- barium copper silver oxide (Ba2CuAgO3) (Cm): rev-vdW-DF2 (remark: doubtful) orientationally averaged effective hole mass (harmonic average) 3.423 m0
- sodium thallium telluride (NaTlTe2) (P-4m2): PBEsol+D3(BJ) (remark: doubtful: the gap is so narrow that the bands may be crossed or inverted) calculated band gap 0.07 eV
- CsIrO2 (R-3m): PBEsol static dielectric constant 12.5
- WFe2ScN (P4/mmm): TM mean atomic volume 12.6 Å^3/atom
- TaNb2W3 intermetallic (P4/mmm): r2SCAN mean atomic volume 16.8 Å^3/atom
- lithium gold hydride (LiAuH2) (R-3m): r2SCAN electron band mass 0.11 m0
- copper cadmium gallium sulfide (CuCd2GaS4) (I-4), at the lattice parameters of CuHg2GaS4: HSE06 calculated band gap 1.81 eV
- silver gold iodide (AgAuI2) (C2/m): PBEsol mean atomic volume 31.7 Å^3/atom
- TiBr3 (R-3): PBEsol+SOC magnetic moment 0.25 μ_B/atom
- gadolinium yttrium oxide (Gd3YO) (Pm-3m), under 0.5 GPa: PBEsol lowest zone-center optical phonon frequency (negative if imaginary) 99.43 cm^-1
- Mg5Cu intermetallic (P-62m): vdW-DF3-opt1 mean atomic volume 19.4 Å^3/atom
- BaCaP2As2 (P-1): HSE06 (remark: doubtful: it includes the strain energy of another functional's geometry) heat of formation -0.74 eV atom⁻¹
- Pb3Sn3S2Se4 (P-3m1), +2.25% [1-100] uniaxial strain: PBEsol lowest zone-center optical phonon frequency (negative if imaginary) 17.19 cm^-1
- cadmium mercury zinc sulfide (Cd2HgZnS4) (R3m): r2SCAN electron band mass 0.12 m0
- lanthanum gallium selenide (LaGaSe2) (P21), (001) in-plane biaxial strain of +3%: PBEsol E_strain 15.77 meV atom⁻¹, avg. in-plane stress (+ = tension) 3.362 GPa
- ZrPd5 (Cmmm): vdW-DF3-opt2 mean atomic volume 15.7 Å^3/atom
- K2Ca2PAs (P4mm): vdW-DF3-opt1 electron band mass 0.27 m0
- AuGa intermetallic (P-6m2): LDA mean atomic volume 18.3 Å^3/atom [lab value: AuGa (Pnma): volume = 17.14 Å³/atom (diffraction)]
- strontium lead tin oxide (Sr2PbSnO6) (P21/c), under 4 GPa: HSE12 calculated smallest direct gap 2.964 eV
- NaIn2ClBr2 (I4/mmm): r2SCAN (remark: without LO-TO splitting) highest phonon wavenumber at q = 0 (without LO–TO splitting) 233 cm^-1
- titanium molybdenum aluminum carbide (Ti2MoAlC2) (P3m1): r2SCAN mean atomic volume 12.5 Å^3/atom
- CrGeN2 (P63/mmc): r2SCAN heat of formation 0.01 eV atom⁻¹
- Li2Be2PAs (P4mm): PBEsol static dielectric constant 15.1
- potassium tantalum ruthenium oxide (K2TaRuO6) (Fm-3m): SevenNet-0 (machine-learned potential) (remark: not the ground state; without LO-TO splitting) highest phonon wavenumber at q = 0 (without LO–TO splitting) 849 cm^-1
- gallium aluminum arsenide (GaAl2As3) (P3m1), (11-20) in-plane biaxial strain of +2.4%: LDA calculated smallest direct gap 0.730 eV
- strontium lutetium copper sulfide (SrLuCuS3) (Cmcm): PBEsol (remark: without LO-TO splitting) highest phonon wavenumber at q = 0 (without LO–TO splitting) 307 cm^-1
- Mg6SSe5 (C2/m): SCAN+rVV10 orientationally averaged effective hole mass (harmonic average) 0.419 m0
- Ga3AlPN3 (Pm), under uniaxial strain of +1.6% in the [100] direction, other dimensions fixed: HSE06 calculated smallest direct gap 0.629 eV, E_strain 3.358 meV atom⁻¹, applied uniaxial stress (σ > 0 for tension) 5.098 GPa
- LaZr2Ir2 (I4/mmm), at 1 GPa: optB88-vdW mean atomic volume 22.8 Å^3/atom
- cobalt lead germanide (Co2PbGe2) (P-3m1): BLYP density of states within about 0.2 eV of the Fermi energy 0.874 states/eV per atom
- zirconium nickel oxide (Zr3NiO) (Cmcm), (001) in-plane biaxial strain of -1%: PBEsol density of states within about 0.2 eV of the Fermi energy 0.649 states/eV per atom, E_strain 3.132 meV atom⁻¹, avg. in-plane stress (+ = tension) -3.280 GPa
- 1T-VSe2 (P-3m1), +1% uniaxial strain along [0001]: AM05+SOC magnetic moment 0.21 μ_B/atom